Simulation summary

ScNbIn2 in P4/mmm, tetragonal; r2SCAN; bulk modulus B 102 GPa
skutterudite SrRu4Sb12; HSE06; calculated energy band gap 0.0 eV [experiment: band gap = 0 eV (a metal, no gap)]
PbSnTe2 in R3m, rhombohedral; r2SCAN; mass density 7.12 g/cm^3; energy relative to competing phases 5 meV per atom; cohesive energy 3.03 eV per atom
AcIrS in P2_13, cubic; r2SCAN; ΔE_f -1.1 eV per atom
CsAlMo2O8 in P-3m1, trigonal; HSE06; calculated direct band gap 5.59 eV; mass density 3.56 g/cm^3; energy relative to competing phases -29 meV per atom
RbMn2AsS in Cmcm, orthorhombic; r²SCAN+rVV10; ΔE_f -1.0 eV per atom
EuPt2Sb2 in P4/nmm, tetragonal; r2SCAN; cell volume per atom 23 A^3/atom
NaMn2FeO6 in Pmmn, orthorhombic; r2SCAN; maximum on-site magnetic moment 3.83 Bohr magnetons; spontaneous magnetization 0.00 T; ferromagnetic stabilization energy relative to the lowest competing magnetic order -24.5 meV per magnetic atom